Calculated properties

We ran hybrid DFT (HSE06) on Se2 Te2 V1 W1 (P3m1, no. 156) (constrained to the TaWSe2Te2 lattice) and found that its magnetization M is 0.17 Bohr magnetons per atom. We ran DFT-LDA on Cl3 Ge1 H4 N1 (R3, no. 146) (at 0.5 gigapascals) (remark: without LO-TO splitting) and found that its highest phonon wavenumber at q = 0 (without LO–TO splitting) is 3240 cm⁻¹. When La2NiSn (R3m) is calculated with OFR2, the mean density of states in a window of roughly ±0.2 eV centred on EF is 0.526 states/eV per atom and the average Fermi velocity is 3.420 10⁵ m/s. We ran DFT (PBEsol) on Na3As-type Na3Sb and found that its min. optical phonon freq. at Γ (imag. as negative) is 46.10 cm⁻¹. We ran HSE12s on Al1 Mg1 Y2 (P4/mmm, no. 123) (constrained to the Y2ZnAl lattice) and found that its computed bandgap is 0.00 eV. We ran hybrid DFT (HSE06) on Hg3 Pb1 Se2 Te2 (Cm, no. 8) and found that its formation energy is -0.30 eV/atom. When Se2 Sn1 Te2 Zn3 (R3m, no. 160) is calculated with DFT (r2SCAN) (remark: doubtful: it includes the strain energy of another functional's geometry), the formation energy is -0.40 eV/atom. When As1 Bi1 Te3 (Cm, no. 8) is calculated with r2SCAN+D3(BJ), the me* is 0.17 m_0. When Ce1 Ge1 Mn1 (P4/nmm, no. 129) is calculated with DFT (r2SCAN), the volume is 19.2 Å3/atom. When B20 RhSi is calculated with DFT (r2SCAN) (remark: without LO-TO splitting), the highest phonon wavenumber at q = 0 (without LO–TO splitting) is 359 cm⁻¹. When beta-WB is calculated with hybrid DFT (HSE06), the volume is 10.3 Å3/atom. Measurements on WB (I41/amd) find a volume of 10.27 Å³/atom (diffraction). When Ge2 Si1 Sn1 (P3m1, no. 156) (at 1.5 gigapascals) is calculated with DFT (PBEsol), the volume is 24.2 Å3/atom. We ran DFT-LDA on Ga2 N1 Sb1 (Pmc21, no. 26) (at 2 gigapascals) and found that its mean density of states in a window of roughly ±0.2 eV centred on EF is 0.207 states/eV per atom. When S1 Te5 Ti2 (Pm, no. 6) is calculated with r2SCAN+D3(BJ), the volume is 25.8 Å3/atom. When MgZnSe2 (R3m) (-3.6% biaxial strain in the (0001) plane) is calculated with DFT (r2SCAN), the strain component in the direction normal to (0001) is 2.564 %. We ran DFT (r2SCAN) on B2 Hf1 Ru2 (I4/mmm, no. 139) and found that its mean density of states in a window of roughly ±0.2 eV centred on EF is 0.573 states/eV per atom. When B2 Ga1 In1 N4 (I-42m, no. 121) ((110) in-plane biaxial strain of +1.6%) is calculated with DFT (r2SCAN), the volume is 9.4 Å3/atom. When Hf2 O8 Si1 Sn1 (P2/m, no. 10) (constrained to the SnGe2SiO8 lattice) is calculated with hybrid DFT (HSE06), the computed lowest direct bandgap is 4.957 eV. We ran hybrid DFT (HSE06) on Br2 Cl4 Cs2 Se1 (I4/mmm, no. 139) ((001) in-plane biaxial strain of +1.5%) and found that its computed bandgap is 2.88 eV. When BaSrCuO2Se (I4/mmm) (+1% biaxial strain in the (001) plane) is calculated with DFT (PBEsol), the volume is 18.7 Å3/atom. We ran DFT (r2SCAN) on Hg1 Se1 Te3 Zn3 (Pmm2, no. 25) and found that its me* is 0.08 m_0. When Mg1 Ni2 Zr1 (Fm-3m, no. 225) (applied [001]–[110] shear of +1.5%) is calculated with DFT (r2SCAN) (remark: without LO-TO splitting), the highest phonon wavenumber at q = 0 (without LO–TO splitting) is 305 cm⁻¹. When Lu2 S2 Te1 (Immm, no. 71) (constrained to the Sc2S2Te lattice) is calculated with hybrid DFT (HSE06), the computed lowest direct bandgap is 2.431 eV. We ran MACE-MPA-0 (machine-learned potential) on In2 Rh1 (I4/mcm, no. 140) and found that its Voigt–Reuss–Hill shear modulus is 40.34 GPa, its VRH Young's modulus is 102.0 GPa, its stiffness matrix element C11 is 117.4 GPa, its stiffness matrix element C12 is 69.76 GPa, its stiffness matrix element C13 is 35.18 GPa and its stiffness matrix element C33 is 134.2 GPa. We ran hybrid DFT (HSE06) on Ag1 Au1 Ba1 Mg1 (R3m, no. 160) and found that its computed bandgap is 0.00 eV. When Al1 Cu1 Ga1 Ru1 (F-43m, no. 216) (constrained to the RuPdGaAl lattice) is calculated with hybrid DFT (HSE06), the computed bandgap is 0.00 eV. We ran DFT (r2SCAN) on Au3 F5 H1 Li3 (Cm, no. 8) and found that its me* is 1.17 m_0. We ran DFT (r2SCAN) on CdBeSeTe (P3m1) and found that its volume is 25.7 Å3/atom. When Pd5 Pt1 Ta4 (Cmmm, no. 65) is calculated with DFT-LDA, the mean density of states in a window of roughly ±0.4 eV centred on EF is 0.670 states/eV per atom. When Bi2O2S (Pnnm) (+1% uniaxial strain along [001]) is calculated with DFT (r2SCAN), the min. optical phonon freq. at Γ (imag. as negative) is 14.46 cm⁻¹. When Ga2 Mg1 O6 Si1 (R3, no. 146) is calculated with RPA@r2SCAN, the formation energy is -2.55 eV/atom. We ran rVV10 on Br1 Hg2 I1 (P42cm, no. 101) (constrained to the Au2BrI lattice) and found that its min. optical phonon freq. at Γ (imag. as negative) is -54.95 cm⁻¹.